Compound & Space group & Case & experiment & Functional & Remark & Result \\
\hline
PbSiGeC & R3m, No. 160 & - & - & PET-OMAD-S (machine-learned potential) & - & shear modulus (Hill average) 39.64 GPa; Young's modulus (Hill average) 101.8 GPa; elastic constant C11 142.6 GPa; elastic constant C12 46.77 GPa; elastic constant C13 41.03 GPa; elastic constant C33 163.2 GPa \\
Li$_{3}$As & P6$_{3}$/mmc, No. 194 & cell parameters taken from Li$_{3}$Sb & - & GGA-PBEsol & - & calculated band gap 0.84 eV \\
Ga$_{2}$Al$_{2}$GeO$_{8}$ & C2/m, No. 12 & uniaxially strained by +1% along [010] & - & HSE06@PBE & - & calculated smallest direct gap 4.867 eV \\
W & - & - & volume 15.85 Å³/atom (diffraction) & BLYP & - & volume 16.7 Å³ per atom \\
Co$_{3}$In$_{2}$ & P$\bar{3}$m1, No. 164 & - & - & GGA-PBE & not the ground state & energy of formation 0.21 eV per atom \\
alpha-HScO2 & Pnma & - & HScO2 (orthorhombic, Cmcm): density 3020 kg/m³ & GGA-PBEsol & - & density 3.349 g/cm³; mean distance to the nearest neighbour 1.431 Å; lattice constant a 10.22 Å; lattice constant b 3.201 Å; lattice constant c 4.727 Å; mean distance from the Sc site to its 6 nearest neighbours 2.121 Å \\
zinc-blende CdTe & F-43m & -1.5% biaxial strain in the (001) plane & - & PET-OMAD-S (machine-learned potential) & - & lowest optical phonon at the zone centre (negative if imaginary) 145.4 cm⁻¹ \\
HfZrO$_{4}$ & P$\bar{4}$m2, No. 115 & (001)-plane biaxial strain: -1.6% & - & GGA-PBE & without LO-TO splitting & top optical phonon 674 cm⁻¹ \\